Simulation summary

Formula & Symmetry & System & measured & Theory & Result \\
\hline
Ba$_4$Nb$_2$O$_9$ & P6$_3$/m & strontium-for-barium substitution (site 3 of 3), 1 in every 8 substituted & - & DFT (r2SCAN) & computed widest band gap in the vicinity of the Fermi level 4.083 eV; computed E$_{LUMO}$ − E$_{HOMO}$ 4.083 eV \\
AgAlGeSe4 & I-4 & neutral Ag-on-Se antisite, 35-atom cell & undoped AgAlGeSe4 (phase not stated): optical gap = 2.02 eV (298 K) & r²SCAN+D3(BJ)-ATM & computed widest band gap in the vicinity of the Fermi level 0.757 eV; computed E$_{LUMO}$ − E$_{HOMO}$ 0.000 eV \\
Ga7AlP8 & Cm & - & - & hybrid DFT (HSE06) & computed widest band gap in the vicinity of the Fermi level 1.393 eV; computed E$_{LUMO}$ − E$_{HOMO}$ 1.393 eV \\
M'-YTaO$_4$ & - & - & optical gap = 5.1 eV (at an unstated temperature, from absorption and luminescence, on a powder) & DFT (r2SCAN) & computed widest band gap in the vicinity of the Fermi level 4.532 eV; computed E$_{LUMO}$ − E$_{HOMO}$ 4.532 eV \\
In$_4$Ga$_4$Se$_7$Te & Pm & - & - & TASK & computed widest band gap in the vicinity of the Fermi level 1.571 eV; computed E$_{LUMO}$ − E$_{HOMO}$ 1.571 eV \\
SrP & P$\bar{6}$2m & silicon-for-phosphorus substitution (site 1 of 2), 1 in every 18 substituted & - & hybrid DFT (HSE06) & computed widest band gap in the vicinity of the Fermi level 0.547 eV; computed E$_{LUMO}$ − E$_{HOMO}$ 0.000 eV; net magnetic moment of the simulation cell (spin only) 1 μ_B; maximum atom-resolved spin moment 0.180 μ_B \\
Cd$_5$HgSSe$_5$ & R3 & antimony-for-selenium substitution (site 2 of 3), 1 in every 20 substituted & - & hybrid DFT (HSE06) & computed widest band gap in the vicinity of the Fermi level 0.766 eV; computed E$_{LUMO}$ − E$_{HOMO}$ 0.766 eV; net magnetic moment of the simulation cell (spin only) 1 μ_B; maximum atom-resolved spin moment 0.393 μ_B \\
AgNCO & Cmcm & scandium-for-silver substitution, 12.5% Sc doping & undoped AgNCO (Cmcm): optical gap = 4.0 eV (optical) & HSEsol & computed widest band gap in the vicinity of the Fermi level 1.652 eV; computed E$_{LUMO}$ − E$_{HOMO}$ 1.000 eV \\